Calculations on ordered Ca0.5Sr0.5O2 (C2/m) with GGA-PBEsol yield a vt (polycrystal) of 2.973 km s⁻¹ and a Debye temperature (elastic) of 416.5 K.

With GGA-PBEsol, we obtain for ordered HgS0.6Se0.4 (R3m) (+2% biaxial strain in the (0001) plane, other dimensions held) an E_strain of 7.960 meV/atom and an average in-plane stress (tensile positive) of 2.319 GPa.

Calculations on Ni7Al2Pb2 (P-6m2) with r2SCAN meta-GGA yield an electronic DOS in a window of about ±0.4 eV centered on the Fermi energy of 0.564 states/eV per atom.

Calculations on Ti3ZrN4 (C2/m) with DFT-LDA yield an electronic DOS in a window of about ±0.2 eV centered on the Fermi energy of 0.389 states/eV per atom.

Calculations on ordered In0.25Ga0.75Sb (P-43m) (-2.25% biaxial strain in the (111) plane, other dimensions held) with GGA-PBE yield an E_strain of 12.25 meV/atom and an average in-plane stress (tensile positive) of -2.717 GPa.

Calculations on HfZrTiSiO8 (P2) (-2% biaxial strain in the (100) plane) with r2SCAN meta-GGA yield a V/N of 11.7 A^3/atom.

Calculations on PbSi3C3Sn (P3m1) with PET-MAD-S 1.6 (machine-learned potential) (remark: doubtful: it includes the strain energy of another functional's geometry) yield a formation enthalpy of 0.21 eV atom⁻¹.

With MACE-MPA-0 (machine-learned potential), we obtain for MoNiSi (molybdenum nickel silicide) (F-43m) (on the lattice of TaNiSi) (remark: without LO-TO splitting) a highest-frequency Γ mode without LO–TO splitting of 229 cm⁻¹.

With WC, we obtain for ordered Ga0.5Al0.5As (P3m1) (+4.5% biaxial strain in the (0001) plane, other dimensions held) a calculated smallest valence-to-conduction band gap at the same k-point of 0.177 eV.

Calculations on ThB2C (R-3m) with GGA-PBEsol yield a frequency of the lowest Γ-point optical mode (negative values denote imaginary frequencies) of 98.84 cm⁻¹.

With r2SCAN meta-GGA, we obtain for ordered Ga0.5Al0.5N (Pmn21) a K0 of 204 GPa.

With GGA-PBEsol, we obtain for LiBO2 (I-42d) (-1.5% uniaxial strain along [001]) a one-third of the trace of the high-frequency dielectric tensor of 2.973, a polarization-averaged long-wavelength refractive index of 1.724 and a signed birefringence (nε − nω) of 0.016.

Calculations on Mn3Ni2AgP3 (Amm2) with MACE-MPA-0 (machine-learned potential) (remark: without LO-TO splitting) yield a highest-frequency Γ mode without LO–TO splitting of 343 cm⁻¹.

With GGA-PBE, we obtain for TiSnO4 (titanium tin oxide) (Pnc2) (-2.4% uniaxial strain along [010], other dimensions held) (remark: without LO-TO splitting) a highest-frequency Γ mode without LO–TO splitting of 775 cm⁻¹.

Calculations on the Mn-Nb-Sn compound MnNbSn2 (P21) with GGA-PBEsol yield a mean first-shell distance ⟨R⟩ for the Sn site of 3.025 Å.

In experiments on GeO2 (P42/mnm), the volume is 9.22 Å³/atom (diffraction). Calculations on rutile GeO2 with PW91 yield a V/N of 9.7 A^3/atom.